Relaxed structures from a DFT study of interstitial Ar in YF3 (Pnma)

They can include metastable forms and reference structures, such as a clean host or a free molecule. Learned potentials proposed many of the starting structures, and made any amorphous part.

A periodic cell (ArF72Y24, charge -2), relaxed in HSE06 with forces of up to 0.15 eV/Å left:
97
Lattice="6.3732 -6.8609 4.3766 -6.3732 -6.8609 -4.3766 6.3732 0 -8.7532" pbc="T T T"
F 1.999 -6.432 -11.6
Y 2.314 -8.614 -10.954
F 3.982 -10.042 -10.315
F 3.336 -7.213 -9.649
F 0.928 -7.266 -9.423
F 2.99 -4.892 -9.158
Y 5.614 -1.762 -9.03
Y 0.889 -5.198 -8.466
F 5.259 -10.927 -8.263
F -1.043 -6.449 -8.195
F 5.388 -3.951 -8.24
F 3.67 -8.83 -7.984
F 5.473 -6.518 -7.881
F 2.248 -6.482 -7.164
F 8.407 -4.046 -7.193
F 2.174 -10.82 -7.065
F 8.504 -10.706 -7.105
Ar 6.349 -8.832 -7.064
F 0.351 -8.569 -7.127
F 8.524 -6.594 -7.089
F 2.153 -3.88 -7.011
F 6.447 -1.803 -6.988
Y 4.056 -12.043 -6.793
Y -2.298 -5.203 -6.798
Y 4.084 -5.193 -6.818
Y 2.383 -8.642 -6.249
F -0.053 -5.171 -6.202
Y 2.421 -1.734 -6.215
F 6.218 -11.951 -6.121
Y 8.903 -8.662 -6.127
F -2.105 -7.297 -6.006
F 6.158 -5.107 -5.979
F 4.273 -3.028 -6.013
F 4.285 -0.456 -6.032
F 4.234 -9.978 -5.779
F 4.248 -7.36 -5.799
F 7.538 -3.016 -4.95
F 1.022 -9.901 -4.882
F 7.364 -7.382 -4.92
F 1.104 -7.309 -4.92
F 7.4 -9.848 -4.827
F 9.381 -5.325 -4.791
F -3.341 -5.167 -4.779
F 3.143 -5.214 -4.813
F 1.112 -2.991 -4.842
F 3.038 -12.076 -4.733
Y 5.628 -1.754 -4.65
Y -0.96 -8.506 -4.403
F -3.255 -8.727 -4.279
Y 5.456 -8.612 -4.349
Y 0.848 -11.994 -4.05
Y 0.989 -5.154 -4.147
Y 7.267 -5.164 -4.108
F 9.748 -8.63 -3.975
F -0.922 -6.285 -3.953
F 3.414 -1.643 -4.03
F -1.064 -3.877 -3.862
F 3.316 -8.643 -3.829
F 11.731 -6.522 -3.797
F 5.42 -3.874 -3.786
F 5.379 -10.774 -3.736
F -1.089 -10.74 -3.737
F 5.406 -6.451 -3.699
F 2.535 -3.763 -2.919
F 2.173 -13.306 -2.703
F 2.199 -10.776 -2.676
F 8.533 -6.517 -2.716
F 2.296 -6.442 -2.704
F 0.38 -8.589 -2.631
F 0.201 -1.742 -2.581
F 6.575 -8.618 -2.452
Y -2.448 -5.338 -2.542
Y 4.145 -5.138 -2.374
F 0.561 -4.663 -2.078
Y 2.409 -1.745 -1.992
F -0.16 -12.058 -1.838
Y 2.417 -8.629 -1.79
F 6.297 -5.181 -1.715
F -2.025 -3.028 -1.653
F 4.301 -9.893 -1.636
F 4.321 -7.366 -1.598
F 4.417 -2.988 -1.624
F -0.882 -6.174 -1.374
Y -1.136 -8.303 -0.892
F 0.989 -9.909 -0.588
F 1.029 -0.429 -0.606
F 1.11 -7.366 -0.521
F 7.456 -7.314 -0.475
F 1.076 -2.958 -0.513
F 3.082 -5.205 -0.394
Y 5.576 -8.631 -0.192
Y 0.808 -5.225 0.035
Y 0.776 -11.993 0.191
F 3.377 -8.637 0.457
F 5.329 -6.456 0.545
Y 3.95 -5.225 1.898
F 4.317 -7.337 2.742

A periodic cell (ArF72Y24, charge -3, net moment 1 μB), relaxed in HSE06 with forces of up to 0.27 eV/Å left:
97
Lattice="6.3732 -6.8609 4.3766 -6.3732 -6.8609 -4.3766 6.3732 0 -8.7532" pbc="T T T"
F 2.026 -6.43 -11.432
Y 2.301 -8.582 -10.574
F 4.13 -9.853 -10.269
F 0.97 -7.255 -9.324
F 2.969 -5.145 -9.1
Y 5.524 -1.743 -8.977
Y 5.48 -8.541 -8.948
Y 0.743 -5.149 -8.478
F 3.352 -8.28 -8.297
F 5.325 -10.681 -8.117
F -1.052 -6.444 -8.136
F 5.401 -6.441 -8.027
F 5.404 -3.865 -7.991
F 2.6 -10.397 -7.645
F 8.424 -10.721 -7.063
F 0.18 -8.553 -7.147
F 8.495 -6.461 -7.093
F 2.006 -6.385 -7.105
F 8.446 -3.859 -7.073
F 2.038 -3.823 -7.122
Y 3.818 -5.188 -6.962
F 6.504 -8.553 -6.912
F 6.494 -1.721 -6.941
Y 3.951 -11.964 -6.779
Y 2.29 -1.686 -6.264
Y 8.703 -8.573 -6.218
F 6.151 -12.002 -6.114
Y 2.228 -8.757 -6.149
F -0.206 -5.089 -6.119
F 4.265 -9.842 -5.952
F 4.141 -3.03 -5.976
F 4.203 -0.425 -6.032
F -2.137 -7.299 -5.935
F 4.145 -7.241 -5.912
Ar 6.376 -5.26 -5.83
F 0.769 -7.242 -5.129
F 0.927 -2.963 -4.98
F 7.385 -9.915 -4.911
F -5.356 -7.318 -4.884
F 2.94 -5.094 -4.931
F 7.27 -2.964 -4.886
F 7.459 -7.447 -4.812
F 9.568 -5.311 -4.74
F -3.354 -5.195 -4.674
Y 5.461 -1.688 -4.655
Y 5.557 -8.521 -4.602
F 3.255 -12.044 -4.525
Y -0.906 -8.616 -4.506
Y 0.937 -11.857 -4.254
Y 0.842 -5.147 -4.167
F 1.257 -9.361 -4.102
F 3.322 -1.527 -4
F 9.727 -8.624 -3.887
F -3.099 -8.535 -3.85
F 3.578 -8.815 -3.817
F -0.962 -10.679 -3.667
F 5.36 -10.711 -3.736
F 11.72 -6.478 -3.745
F -1.019 -6.37 -3.72
F 5.239 -6.402 -3.673
F -0.998 -3.868 -3.711
F 5.114 -3.789 -3.65
F 2.309 -6.823 -3.308
Y 7.14 -4.676 -3.104
F 2.307 -3.558 -3.086
F 2.124 -13.311 -2.663
F 8.489 -6.464 -2.711
F 2.113 -10.883 -2.516
F 6.438 -8.513 -2.518
Y -2.47 -5.144 -2.483
F 0.116 -1.74 -2.55
Y 4.012 -12.027 -2.383
Y 3.763 -5.21 -2.421
F -0.11 -8.463 -2.344
Y 2.223 -8.686 -2.055
F 1.512 -5.285 -1.928
Y 2.332 -1.663 -1.933
F -0.283 -12.007 -1.575
F -2.253 -7.258 -1.617
F 4.168 -9.897 -1.505
F 3.967 -7.332 -1.496
F 5.764 -5.332 -1.512
F -2.219 -3.035 -1.525
F 4.098 -2.987 -1.474
F -0.703 -5.131 -1.365
F 1.049 -3.008 -0.586
F 1.005 -9.86 -0.498
F 1.091 -7.349 -0.518
F 7.401 -7.263 -0.516
Y 5.459 -8.519 -0.206
F 3.203 -5.116 -0.193
Y 0.924 -5.167 0.113
Y 0.762 -12.009 0.317
F 3.387 -8.65 0.596
F 5.357 -6.459 0.692
Y 4.016 -5.174 2.012
F 4.233 -7.362 2.798

A periodic cell (ArF72Y24, charge -4), relaxed in HSE06 with forces of up to 0.26 eV/Å left:
97
Lattice="6.3732 -6.8609 4.3766 -6.3732 -6.8609 -4.3766 6.3732 0 -8.7532" pbc="T T T"
F 2.035 -6.431 -11.445
Y 2.308 -8.576 -10.58
F 4.126 -9.854 -10.277
F 0.966 -7.223 -9.376
F 2.977 -5.145 -9.112
Y 5.47 -8.543 -8.955
Y 5.519 -1.742 -8.979
Y 0.742 -5.146 -8.486
F 3.351 -8.242 -8.355
F -1.06 -6.415 -8.163
F 5.298 -10.674 -8.116
F 5.415 -6.438 -8.032
F 5.402 -3.869 -7.989
F 2.599 -10.36 -7.72
F 0.191 -8.409 -7.246
F 8.426 -10.726 -7.056
F 8.487 -6.469 -7.094
F 1.999 -6.355 -7.113
F 8.442 -3.864 -7.075
F 2.038 -3.814 -7.132
Y 3.814 -5.205 -6.961
F 6.491 -1.72 -6.957
F 6.507 -8.561 -6.928
Y 3.88 -11.928 -6.738
Y 2.281 -1.678 -6.27
Y 8.698 -8.581 -6.221
F 6.147 -11.986 -6.126
Y 2.14 -8.86 -6.122
F -0.194 -5.106 -6.112
F 4.133 -3.027 -5.986
F 4.177 -0.414 -6.036
F 4.26 -9.823 -5.945
F -2.112 -7.328 -5.936
F 4.177 -7.21 -5.923
Ar 6.38 -5.247 -5.814
F 0.786 -7.275 -5.111
F 0.927 -2.964 -4.991
F 7.379 -9.911 -4.917
F -5.365 -7.324 -4.872
F 2.943 -5.092 -4.926
F 7.25 -2.946 -4.912
F 7.449 -7.45 -4.831
F 9.55 -5.322 -4.763
F -3.35 -5.201 -4.656
Y 5.453 -1.664 -4.681
Y 5.541 -8.507 -4.613
F 3.276 -12.06 -4.467
Y -0.873 -8.683 -4.533
Y 0.979 -11.755 -4.324
Y 0.85 -5.164 -4.163
F 1.317 -9.375 -4.021
F 3.325 -1.532 -3.993
F -3.126 -8.557 -3.873
F 9.718 -8.631 -3.9
F 3.616 -8.816 -3.755
F 5.372 -10.703 -3.721
F 11.704 -6.499 -3.748
F -1 -6.355 -3.727
F 5.214 -6.396 -3.687
F -0.978 -3.863 -3.699
F -0.971 -10.699 -3.635
F 5.1 -3.767 -3.646
F 2.322 -6.825 -3.288
Y 7.141 -4.632 -3.087
F 2.289 -3.559 -3.09
F 8.466 -6.483 -2.74
F 2.143 -13.327 -2.62
F 2.132 -10.898 -2.468
F 6.433 -8.498 -2.52
Y -2.46 -5.148 -2.496
F 0.117 -1.74 -2.539
Y 4.021 -12.047 -2.356
Y 3.772 -5.206 -2.417
F -0.097 -8.477 -2.33
Y 2.243 -8.695 -2.014
F 1.517 -5.285 -1.918
Y 2.337 -1.665 -1.915
F -2.236 -7.254 -1.656
F -0.297 -12.017 -1.546
F 4.193 -9.907 -1.476
F 3.977 -7.33 -1.481
F 5.792 -5.402 -1.525
F -2.217 -3.038 -1.533
F 4.065 -3.031 -1.47
F -0.699 -5.129 -1.363
F 1.037 -3.016 -0.586
F 0.999 -9.868 -0.474
F 1.096 -7.35 -0.511
F 7.419 -7.259 -0.504
Y 5.479 -8.504 -0.202
F 3.205 -5.131 -0.187
Y 0.924 -5.169 0.119
Y 0.728 -12.015 0.347
F 3.381 -8.657 0.588
F 5.343 -6.476 0.704
Y 4.02 -5.186 2.014
F 4.224 -7.374 2.793

A periodic cell (ArF72Y24, charge +1, net moment 1 μB), relaxed in DD-RSH-CAM with forces of up to 0.17 eV/Å left:
97
Lattice="6.3732 -6.8609 4.3766 -6.3732 -6.8609 -4.3766 6.3732 0 -8.7532" pbc="T T T"
F 2.087 -6.474 -11.476
Y 2.283 -8.612 -10.734
F 0.964 -7.353 -9.332
F 2.988 -5.203 -9.183
Y 5.468 -8.648 -9.066
Y 5.478 -1.75 -9.033
Y 0.788 -5.188 -8.541
F 3.271 -8.621 -8.449
F 5.244 -6.503 -8.266
F 5.253 -3.922 -8.274
F 5.255 -10.767 -8.197
F -1.091 -6.446 -8.223
F 2.097 -10.793 -7.256
F 2.075 -6.47 -7.183
F 8.484 -6.464 -7.169
F 2.093 -3.928 -7.155
F 8.481 -10.79 -7.104
F 0.079 -8.668 -7.072
F 8.447 -3.947 -7.121
F 6.469 -8.623 -6.988
F 6.458 -1.762 -7.003
Y 3.946 -5.204 -6.923
Y 3.956 -12.045 -6.8
Y -2.294 -5.196 -6.755
Y 2.216 -8.634 -6.5
Y 8.714 -8.649 -6.351
Y 2.29 -1.758 -6.356
F 6.173 -5.203 -6.341
F 6.164 -12.033 -6.185
F -0.168 -5.186 -6.198
F 4.112 -9.88 -6.017
F -2.128 -7.402 -6.018
F 4.085 -7.373 -6.036
F 4.153 -3.06 -6.048
F 4.131 -0.472 -6
F 0.904 -7.372 -5.052
F 0.811 -10.056 -5.047
F 7.408 -9.904 -4.964
F 7.449 -7.351 -5.034
F 0.974 -3.042 -4.989
F 7.362 -3.017 -5.009
F 9.427 -5.188 -4.892
Y 5.587 -8.604 -4.766
F 2.947 -5.218 -4.807
F 2.916 -12.017 -4.715
F -3.346 -5.216 -4.718
Y 5.449 -1.767 -4.682
Y -0.903 -8.669 -4.625
Y 7.285 -5.177 -4.467
F 2.468 -9.104 -4.197
Y 0.73 -5.218 -4.177
F -3.103 -8.666 -4.03
F 9.685 -8.639 -4.002
F 5.415 -6.378 -3.996
F 5.308 -10.752 -3.852
F -1.089 -6.49 -3.855
F 5.333 -3.948 -3.887
F 3.319 -1.811 -3.938
F -1.081 -10.828 -3.808
F 11.64 -6.461 -3.812
F -1.069 -3.925 -3.849
Y 0.881 -12.052 -3.724
F 3.882 -8.211 -3.498
F 8.514 -6.457 -2.858
F 2.015 -6.522 -2.796
F 2.011 -3.926 -2.799
Y 3.781 -5.212 -2.678
F 2.203 -13.355 -2.615
F 0.16 -8.69 -2.596
F 6.537 -8.529 -2.649
F 0.15 -1.76 -2.6
F 2.172 -10.81 -2.514
Y -2.389 -5.202 -2.475
Y 2.326 -1.796 -1.895
Y 2.357 -8.594 -1.79
Ar 6.322 -5.366 -1.807
F -0.221 -5.215 -1.823
F -0.17 -12.027 -1.727
F -2.208 -9.904 -1.705
F -2.191 -7.37 -1.715
F 4.17 -3.144 -1.686
F -2.176 -3.034 -1.693
F 4.25 -9.877 -1.593
F 4.185 -7.155 -1.469
F 0.974 -7.351 -0.553
F 0.978 -3.041 -0.559
F 0.989 -9.889 -0.484
F 7.446 -7.349 -0.483
F 2.901 -5.153 -0.512
F 0.979 -0.48 -0.535
Y 5.541 -8.603 -0.251
Y 0.765 -5.191 0.194
Y 0.775 -12.058 0.333
F 3.304 -8.626 0.379
F 5.396 -6.469 0.631
Y 3.964 -5.202 1.851
F 4.18 -7.348 2.698

A periodic cell (ArF72Y24), relaxed in DD-RSH-CAM with forces of up to 0.11 eV/Å left:
97
Lattice="6.3732 -6.8609 4.3766 -6.3732 -6.8609 -4.3766 6.3732 0 -8.7532" pbc="T T T"
F 1.959 -6.371 -11.595
Y 2.092 -8.74 -11.027
F 3.719 -7.463 -10.566
F 1.05 -7.367 -9.381
F 2.995 -5.16 -9.249
Y 5.597 -1.761 -9.048
Y 0.908 -5.204 -8.494
F 5.222 -10.884 -8.267
F 3.601 -8.583 -8.17
F -0.967 -6.449 -8.191
F 5.407 -3.965 -8.222
F 5.469 -6.552 -7.848
F 2.225 -10.763 -7.135
F 8.503 -10.666 -7.122
F 8.561 -6.584 -7.1
F 2.253 -6.477 -7.143
F 8.408 -4.073 -7.145
F 2.211 -3.912 -7.083
Ar 6.346 -8.876 -7.006
F 0.242 -8.581 -6.952
F 6.326 -1.776 -6.952
Y 4.058 -12.054 -6.776
Y 4.102 -5.197 -6.728
Y 2.439 -8.613 -6.293
Y 2.407 -1.751 -6.212
F 6.198 -11.963 -6.113
Y 8.902 -8.606 -6.122
F -0.105 -5.194 -6.114
F -2.073 -7.307 -6.049
F 4.241 -3.031 -5.952
F 4.248 -0.464 -5.983
F 6.148 -5.122 -5.944
F 4.217 -9.928 -5.825
F 4.247 -7.369 -5.786
F -5.338 -7.295 -4.951
F 7.46 -3.009 -4.963
F 1.109 -9.884 -4.912
F 7.348 -7.392 -4.914
F 1.128 -7.318 -4.912
F 1.087 -3.021 -4.854
F 7.426 -9.857 -4.833
F 9.367 -5.27 -4.847
F 3.082 -5.229 -4.763
F -3.343 -5.15 -4.775
F 3.051 -12.057 -4.727
Y -0.741 -8.582 -4.724
Y 5.578 -1.743 -4.601
Y 5.458 -8.615 -4.3
Y 0.874 -12.032 -4.06
F -2.99 -8.582 -4.106
Y 7.263 -5.173 -4.091
Y 0.927 -5.142 -4.065
F 9.765 -8.612 -3.979
F 3.401 -1.659 -3.97
F -1.074 -3.924 -3.857
F -1.001 -10.741 -3.821
F 3.317 -8.625 -3.818
F -0.998 -6.454 -3.833
F 11.73 -6.5 -3.799
F 5.418 -3.875 -3.752
F 5.399 -10.778 -3.729
F 5.402 -6.456 -3.679
F 2.489 -3.777 -2.857
F 2.194 -13.305 -2.683
F 2.175 -10.765 -2.669
F 8.553 -6.491 -2.72
F 0.136 -8.547 -2.645
F 2.208 -6.434 -2.646
Y -2.445 -5.22 -2.545
F 0.211 -1.785 -2.534
Y 4.085 -12.043 -2.419
F 6.573 -8.615 -2.431
Y 4.121 -5.16 -2.38
F 0.481 -4.551 -1.989
Y 2.426 -1.731 -1.925
F -0.173 -12.055 -1.839
Y 2.373 -8.632 -1.824
F -2.308 -9.885 -1.746
F 6.292 -5.166 -1.712
F 4.267 -9.871 -1.631
F 4.265 -7.373 -1.59
F -2.078 -3.063 -1.625
F 4.36 -2.989 -1.624
F -0.871 -6.187 -1.321
Y -1.029 -8.323 -0.712
F 0.886 -9.858 -0.619
F 1.089 -7.404 -0.496
F 7.456 -7.338 -0.466
F 3.071 -5.176 -0.381
F 1.183 -2.853 -0.323
Y 5.567 -8.631 -0.187
Y 0.802 -5.247 0.04
Y 0.765 -11.986 0.19
F 3.393 -8.649 0.471
F 5.346 -6.463 0.546
Y 3.99 -5.195 1.881
F 4.332 -7.342 2.738

A periodic cell (ArF72Y24, charge -1, net moment 1 μB), relaxed in DD-RSH-CAM with forces of up to 0.12 eV/Å left:
97
Lattice="6.3732 -6.8609 4.3766 -6.3732 -6.8609 -4.3766 6.3732 0 -8.7532" pbc="T T T"
F 1.953 -6.363 -11.629
Y 2.068 -8.738 -11.005
F 3.513 -7.385 -10.292
F 0.989 -7.34 -9.426
F 2.971 -5.07 -9.251
Y 5.59 -1.765 -9.06
Y 0.891 -5.201 -8.49
F 5.223 -10.915 -8.272
F -0.991 -6.442 -8.186
F 5.397 -3.938 -8.24
F 3.65 -8.645 -8.138
F 5.46 -6.448 -7.891
F 2.258 -6.464 -7.186
F 8.345 -4.107 -7.174
F 2.222 -10.786 -7.146
F 8.489 -10.66 -7.123
Ar 6.314 -8.79 -7.067
F 0.35 -8.579 -7.11
F 8.546 -6.618 -7.097
F 2.194 -3.889 -7.092
F 6.311 -1.784 -6.97
Y 4.052 -12.049 -6.777
Y -2.262 -5.198 -6.765
Y 4.089 -5.191 -6.755
Y 2.42 -8.613 -6.333
Y 2.408 -1.748 -6.219
F 6.189 -11.963 -6.113
Y 8.871 -8.628 -6.124
F -0.068 -5.173 -6.139
F -2.057 -7.313 -6.022
F 4.234 -3.028 -5.958
F 4.242 -0.461 -5.985
F 6.107 -5.123 -5.908
F 4.208 -9.933 -5.813
F 4.229 -7.354 -5.788
F 7.436 -3.03 -4.986
F 1.087 -9.901 -4.933
F 7.395 -9.855 -4.858
F 7.342 -7.388 -4.91
F 1.112 -7.299 -4.941
F 9.338 -5.314 -4.851
F 1.109 -3.02 -4.851
F 3.07 -5.204 -4.795
F -3.33 -5.138 -4.761
F 3.039 -12.07 -4.747
Y 5.572 -1.743 -4.597
Y -0.795 -8.566 -4.493
Y 5.454 -8.614 -4.331
F -3.121 -8.52 -4.113
Y 0.95 -5.157 -4.074
Y 7.248 -5.176 -4.08
Y 0.892 -12.008 -4.045
F 9.746 -8.621 -3.989
F 3.406 -1.656 -3.962
F -1 -6.378 -3.87
F 3.365 -8.619 -3.767
F 11.71 -6.516 -3.798
F -1.054 -3.905 -3.834
F -1.006 -10.761 -3.747
F 5.39 -10.78 -3.732
F 5.395 -6.453 -3.665
F 5.404 -3.868 -3.722
F 2.514 -3.764 -2.843
F 2.209 -13.305 -2.676
F 2.241 -10.787 -2.662
F 0.526 -8.572 -2.691
F 8.547 -6.502 -2.721
F 2.278 -6.396 -2.643
Y -2.464 -5.228 -2.537
F 0.222 -1.786 -2.536
F 6.588 -8.616 -2.45
Y 4.142 -5.14 -2.342
F 0.497 -4.572 -1.999
Y 2.447 -1.725 -1.903
F -0.182 -12.056 -1.825
Y 2.47 -8.639 -1.754
F -2.456 -9.983 -1.697
F 6.305 -5.178 -1.693
F 4.339 -9.89 -1.602
F -2.086 -3.063 -1.64
F 4.326 -7.356 -1.549
F 4.365 -2.988 -1.537
F -0.868 -6.243 -1.423
Y -1.028 -8.402 -0.971
F 0.931 -9.899 -0.618
F 1.002 -0.424 -0.595
F 1.108 -7.398 -0.51
F 7.472 -7.335 -0.464
F 3.09 -5.199 -0.35
F 1.156 -2.866 -0.362
Y 5.608 -8.633 -0.171
Y 0.781 -5.267 0.018
Y 0.752 -11.986 0.186
F 3.413 -8.654 0.473
F 5.373 -6.469 0.572
Y 3.954 -5.232 1.88
F 4.313 -7.358 2.731

A periodic cell (ArF72Y24, charge -2), relaxed in DD-RSH-CAM with forces of up to 0.11 eV/Å left:
97
Lattice="6.3732 -6.8609 4.3766 -6.3732 -6.8609 -4.3766 6.3732 0 -8.7532" pbc="T T T"
F 1.998 -6.424 -11.619
Y 2.297 -8.618 -10.975
F 3.969 -10.028 -10.312
F 3.304 -7.266 -9.666
F 0.895 -7.263 -9.433
F 2.952 -4.919 -9.214
Y 5.606 -1.756 -9.026
Y 0.888 -5.201 -8.469
F 5.274 -10.964 -8.239
F -1.041 -6.447 -8.171
F 5.384 -3.949 -8.224
F 3.718 -8.805 -7.955
F 5.499 -6.487 -7.847
F 0.391 -8.574 -7.16
F 2.269 -6.464 -7.168
F 8.414 -4.045 -7.224
F 2.203 -10.82 -7.089
F 8.509 -10.7 -7.122
Ar 6.354 -8.835 -7.073
F 8.546 -6.599 -7.103
F 2.181 -3.877 -7.044
F 6.452 -1.8 -7.009
Y 4.069 -12.046 -6.771
Y -2.286 -5.2 -6.788
Y 4.095 -5.188 -6.799
Y 2.395 -8.642 -6.255
F -0.05 -5.168 -6.195
Y 2.415 -1.736 -6.217
F 6.196 -11.956 -6.083
Y 8.901 -8.652 -6.128
F -2.123 -7.295 -5.985
F 4.265 -3.014 -6.005
F 4.272 -0.462 -6.018
F 6.125 -5.103 -5.931
F 4.227 -9.971 -5.763
F 4.239 -7.365 -5.774
F 7.51 -3.015 -4.98
F 1.034 -9.903 -4.886
F 7.358 -7.386 -4.928
F 1.102 -7.319 -4.932
F 1.111 -2.998 -4.856
F 7.392 -9.841 -4.845
F 9.355 -5.323 -4.828
F -3.335 -5.17 -4.78
F 3.127 -5.195 -4.838
F 3.027 -12.076 -4.743
Y 5.625 -1.757 -4.647
Y -0.978 -8.501 -4.39
F -3.293 -8.745 -4.302
Y 5.463 -8.612 -4.345
Y 1.004 -5.163 -4.154
Y 7.271 -5.161 -4.105
Y 0.854 -11.992 -4.047
F 9.745 -8.621 -3.983
F 3.414 -1.652 -4.022
F -0.899 -6.277 -3.943
F 3.349 -8.656 -3.792
F 11.743 -6.526 -3.784
F -1.042 -3.87 -3.832
F 5.434 -3.875 -3.759
F 5.387 -10.771 -3.717
F -1.078 -10.741 -3.733
F 5.421 -6.451 -3.671
F 2.539 -3.769 -2.911
F 2.189 -13.303 -2.708
F 2.216 -10.788 -2.679
F 8.552 -6.51 -2.723
F 2.351 -6.45 -2.739
F 0.374 -8.581 -2.628
Y -2.462 -5.319 -2.57
F 0.209 -1.743 -2.597
F 6.579 -8.621 -2.453
Y 4.156 -5.134 -2.358
F 0.617 -4.759 -2.088
Y 2.401 -1.748 -1.996
F -0.164 -12.056 -1.837
Y 2.411 -8.63 -1.791
F 6.294 -5.177 -1.694
F 4.291 -9.899 -1.604
F 4.317 -7.377 -1.573
F -2.043 -3.014 -1.637
F 4.405 -2.98 -1.613
F -0.967 -6.122 -1.326
Y -1.158 -8.264 -0.901
F 1.002 -9.917 -0.598
F 1.082 -7.35 -0.562
F 1.034 -2.968 -0.554
F 1.011 -0.435 -0.62
F 7.454 -7.324 -0.48
F 3.085 -5.213 -0.398
Y 5.579 -8.632 -0.192
Y 0.805 -5.221 0.023
Y 0.779 -11.996 0.175
F 3.385 -8.635 0.468
F 5.343 -6.451 0.559
Y 3.951 -5.215 1.896
F 4.309 -7.337 2.751

A periodic cell (ArF72Y24, charge -4), relaxed in DD-RSH-CAM with forces of up to 0.18 eV/Å left:
97
Lattice="6.3732 -6.8609 4.3766 -6.3732 -6.8609 -4.3766 6.3732 0 -8.7532" pbc="T T T"
F 2.047 -6.423 -11.457
Y 2.298 -8.579 -10.58
F 4.116 -9.846 -10.277
F 4.145 -3.035 -10.276
F 0.953 -7.213 -9.41
F 2.969 -5.143 -9.119
Y 5.469 -8.551 -8.957
Y 5.515 -1.741 -8.973
Y 0.741 -5.144 -8.501
F 3.36 -8.267 -8.351
F -1.047 -6.409 -8.152
F 5.312 -10.673 -8.102
F 5.419 -6.434 -8.027
F 5.403 -3.88 -7.98
F 2.574 -10.382 -7.699
F 0.243 -8.371 -7.296
F 2.046 -3.813 -7.151
F 8.44 -10.731 -7.065
F 8.493 -6.468 -7.102
F 2.005 -6.342 -7.134
F 8.449 -3.876 -7.088
F 6.519 -8.563 -6.95
Y 3.805 -5.202 -6.967
F 6.497 -1.729 -6.968
Y 3.878 -11.927 -6.735
Y 2.277 -1.675 -6.285
Y 8.692 -8.585 -6.23
F 6.131 -11.981 -6.12
Y 2.125 -8.834 -6.14
F -0.207 -5.107 -6.094
F 4.121 -3.013 -5.981
F 4.162 -0.415 -6.021
F 4.232 -9.813 -5.931
F -2.122 -7.338 -5.92
F 4.182 -7.205 -5.924
Ar 6.387 -5.249 -5.808
F 0.775 -7.28 -5.107
F 2.915 -5.097 -4.961
F 0.923 -2.955 -4.997
F 7.368 -9.914 -4.937
F 7.434 -7.478 -4.856
F 7.237 -2.928 -4.922
F 9.6 -5.307 -4.768
F -3.348 -5.198 -4.657
Y 5.451 -1.655 -4.679
Y 5.533 -8.515 -4.611
F 3.29 -12.063 -4.452
Y -0.88 -8.69 -4.511
Y 0.992 -11.77 -4.306
Y 0.853 -5.161 -4.165
F 1.328 -9.352 -4.014
F 3.338 -1.535 -3.977
F 9.732 -8.635 -3.89
F -3.112 -8.557 -3.846
F 5.385 -10.708 -3.71
F 3.629 -8.794 -3.73
F 11.727 -6.501 -3.729
F -0.991 -6.354 -3.71
F 5.208 -6.395 -3.675
F -0.97 -3.869 -3.694
F -0.956 -10.71 -3.624
F 5.1 -3.765 -3.632
F 2.327 -6.799 -3.274
Y 7.119 -4.647 -3.094
F 2.31 -3.576 -3.103
F 8.486 -6.486 -2.772
F 2.164 -13.329 -2.617
F 0.131 -1.741 -2.559
F 2.151 -10.895 -2.485
F 6.453 -8.503 -2.538
Y -2.452 -5.149 -2.493
Y 4.026 -12.046 -2.356
Y 3.781 -5.205 -2.393
F -0.105 -8.488 -2.329
Y 2.236 -8.694 -2.031
F 1.508 -5.265 -1.919
Y 2.33 -1.673 -1.932
F -2.254 -7.256 -1.64
F -0.313 -12.021 -1.523
F 4.18 -9.9 -1.467
F 3.961 -7.338 -1.47
F 5.79 -5.399 -1.511
F 4.032 -3.022 -1.445
F -0.713 -5.132 -1.345
F 1.019 -3.012 -0.594
F 0.994 -9.87 -0.491
F 1.081 -7.349 -0.528
F 7.412 -7.267 -0.519
F 0.999 -0.472 -0.509
Y 5.475 -8.502 -0.202
F 3.194 -5.14 -0.19
Y 0.919 -5.17 0.101
Y 0.733 -12.015 0.352
F 3.406 -8.657 0.613
F 5.34 -6.485 0.714
Y 4.029 -5.19 2.009
F 4.212 -7.384 2.81
